Simulation summary

Li2NbTaO6 [R-3], R-3 order with 100% unlike pairs by GGA-PBE => hole mass (harmonic mean over directions) 1.820 m_e, energy relative to the R3 order 0.552 meV/atom
Pb4SeSTe2 [P2/m] by r²SCAN (remark: doubtful: it includes the strain energy of another functional's geometry) => formation energy -0.57 eV/atom
SrPI [I4mm] by MACE-MPA-0 (machine-learned potential) => lowest optical phonon at the zone centre (negative if imaginary) 45.37 cm⁻¹
InGaAl2N4 [P3m1], -2% biaxial strain parallel to (0001) by HSEsol => calculated smallest direct gap 2.165 eV
Cd2ZnTe3 [I-4m2] by GGA-PBE => lattice constant a 4.557 Å, lattice constant c 19.41 Å, density 5.543 g/cm³, mean distance to the nearest neighbour 2.772 Å
CdZn4S5 [R3m], +1.2% biaxial strain parallel to (10-10) by Stillinger-Weber (force field) => volume 21.0 Å³/atom
Y3CoSi3 [C2/m] by GGA-PBE => formation energy -0.81 eV/atom
Lu4P2O3 [P-6m2] by GGA-PBEsol => formation energy -2.53 eV/atom
InBN2 [P-6m2], in the GaBN2 lattice by r2SCAN+rVV10 => mean distance to the nearest neighbour 1.689 Å, mean distance from the In site to its 3 nearest neighbours 1.689 Å
Ni2AgSn [F-43m] by LDA => formation energy 0.07 eV/atom
CsKCl2 [R-3m], +1% biaxial strain in the (0001) plane by SevenNet-0+D3(BJ) (machine-learned potential) => volume 36.7 Å³/atom
TaTi3S8 [P-3m1], in the TaTi3Se8 lattice by LDA => density of states within about 0.4 eV of the Fermi level 0.307 states/eV per atom
RuCoNi2Si8 [P4mm], +1% biaxial strain parallel to (001) by PET-OMat-S (machine-learned potential) => energy relative to the unstrained cell 0.947 meV/atom, mean in-plane stress, positive in tension 1.126 GPa
sodium orthostannate (Na4SnO4) [P-1], -1.5% strain applied along the [001] axis by GGA-PBEsol => energy relative to the unstrained cell 0.561 meV/atom, uniaxial stress, positive in tension -0.799 GPa
NaAg4CrO4 [Pmmn] by PBE+U => largest spin moment on one atom 2.890 μB
CdZn5O6 [P3m1] by MACE-MPA-0 (machine-learned potential) => volume 13.1 Å³/atom
K2TaBiS6 [P4/mmm] by SevenNet-0 (machine-learned potential) => formation energy -0.61 eV/atom
lutetium trichloride (LuCl3) [P6_3/m] by GGA-PBEsol (remark: without LO-TO splitting) => highest zone-center phonon 277 cm-1
Si4Ge3 [C2/m] by revPBE => volume 20.3 Å³/atom
YSc2AlN4 [I-4m2], -0.75% biaxial strain parallel to (001) by GGA-PBEsol (remark: doubtful: the gap is so narrow that the bands may be inverted) => hole mass (harmonic mean over directions) 0.283 m_e
orthorhombic calcium dichloride [Pnnm] by GGA-PBEsol => volume 27.3 Å³/atom [measured: volume = 28.09 Å³/atom (diffraction)]
stannic selenide (SnSe2), ultrathin sheet by HSE06@PBE => calculated smallest direct gap 1.806 eV
Ga6TeSe2S3, ultrathin sheet, +1.6% uniaxial strain along the shortest lattice vector by r²SCAN (remark: doubtful) => electron affinity 4.05 eV
In3Ga [Cmmm], at 1 GPa by GGA-PBEsol => lattice constant a 4.520 Å, lattice constant b 4.884 Å, lattice constant c 8.408 Å, density 7.411 g/cm³, mean distance to the nearest neighbour 3.028 Å, shortest distance from In to its first shell of neighbours 2.966 Å
Pt [Fm-3m] by GGA-PBEsol => density of states within about 0.2 eV of the Fermi level 1.876 states/eV per atom, mean Fermi velocity 4.091 10⁵ m/s
CaMg2Sb2 [P-3m1] by WC => volume 28.1 Å³/atom [measured: volume = 28.51 Å³/atom (diffraction)]
GeYSbS4 [I-4m2], at 3 GPa by GGA-PBEsol => change in volume -3.955 %
NaSb [P6_3/mmc], wurtzite-type initial configuration by optB88-vdW => calculated band gap 0.00 eV [measured: NaSb (monoclinic, P21/c): band gap = 0.8 eV (approximate)]
In3GaN3As [Pm], -2.4% strain applied along the [100] axis by GGA-PBEsol => volume 16.8 Å³/atom
Ag5Ti2F13 [C2/m], +1% biaxial strain parallel to (001) by GGA-PBEsol => electron effective mass 0.86 m_e
GeSc4Te7 [P-3m1] by rVV10 (remark: without LO-TO splitting) => highest zone-center phonon 236 cm-1
TiZrC2 [P4/mmm] by rev-vdW-DF2 => elastic Debye temperature 783.3 K